compound; space group; case; experiment; theory; remark; result
BaCaTe2; P4/mmm; on the lattice of SrCaTe2; -; r2SCAN0; -; calculated lowest direct bandgap 2.953 eV
c-boron nitride; -; +0.5% biaxial strain in the (111) plane; unstrained BN (F-43m): volume 5.91 Å³/atom (diffraction); GFN1-xTB (tight binding); -; cell volume per atom 5.9 Å³ per atom
Y2Tl2SSe3; P3m1; -; -; PET-OMAD-S (machine-learned potential); -; "elastic modulus C44 22.45 GPa; Hill-averaged Poisson ratio 0.281; polycrystalline longitudinal sound velocity 3.354 km/s; speed of sound (shear waves, polycrystal) 1.851 km/s; Debye temperature from elastic constants 204.6 K"
NbSi4C5; P3m1, no. 156; -; -; r2SCAN+SOC; -; electronic density of states near the Fermi level (within about 0.2 eV) 0.282 states/eV per atom
InGa2AlAs4; I-42m; -; -; PBEsol on HSE06 bands + SOC; -; "μn (directional avg., T = 300 K) 6071 cm²/(V s); electron mobility perpendicular to the c axis at 300 K 6048 cm²/(V s); c-axis electron mobility at 300 K 6118 cm²/(V s); Tr(μh)/3 at T = 300 K 270.7 cm²/(V s); basal-plane hole mobility at 300 K 270.0 cm²/(V s); μh along c at 300 K 272.0 cm²/(V s)"
Ni5GeSi; P4/mmm; -; -; AM05; -; electronic density of states near the Fermi level (within about 0.2 eV) 0.249 states/eV per atom
Nb (niobium); Fddd, no. 70; -; -; TPSS; doubtful: it includes the strain energy of another functional's geometry; structural energy difference ΔE relative to the bcc phase 156.4 meV per atom
MgK2H3F; Immm, no. 71; at 6 GPa; -; DD-PBE0; -; calculated lowest direct bandgap 7.023 eV
Al3YO6; R3, no. 146; -; -; PBEsol; -; total (electronic + ionic) dielectric constant 14.0
ZrHfN; Cmmm, no. 65; -; -; r2SCAN; -; "electronic density of states near the Fermi level (within about 0.2 eV) 0.409 states/eV per atom; orientationally averaged unscreened plasma frequency 4.061 eV; ⟨ρλ⟩ (orientational average) 15.07 10⁻¹⁶ Ω m²"
Ga2ZnPt2; P-3m1, no. 164; -; -; HISS; -; lowest Γ-point phonon frequency excluding acoustic modes (imaginary reported as negative) 96.51 cm-1
BaCa4Te5; I4/mmm, no. 139; -; -; PBEsol; -; compression modulus 38 GPa
Ga5P3Se3; Pmm2, no. 25; -; -; HSEsol; -; "hole effective mass mh* harmonically averaged over directions 0.560 mₑ; GH 37.18 GPa; Hill-averaged Young's modulus 92.93 GPa; Hill-averaged Poisson ratio 0.250; polycrystalline longitudinal sound velocity 4.875 km/s; speed of sound (shear waves, polycrystal) 2.816 km/s"
Bi2O2Te (bismuth oxytelluride); I4/mmm, no. 139; +1.6% biaxial strain in the (110) plane; -; PBEsol+D3; -; electronic density of states near the Fermi level (within about 0.2 eV) 0.077 states/eV per atom
Ni2PdCo; R3m, no. 160; +2.4% biaxial strain in the (0001) plane, other dimensions held; -; PET-OMat-S (machine-learned potential); -; lowest Γ-point phonon frequency excluding acoustic modes (imaginary reported as negative) 73.18 cm-1
CsO (cesium peroxide); Cmce, no. 64; +2.25% uniaxial strain along [010]; -; GLLB-SC; -; calculated lowest direct bandgap 5.119 eV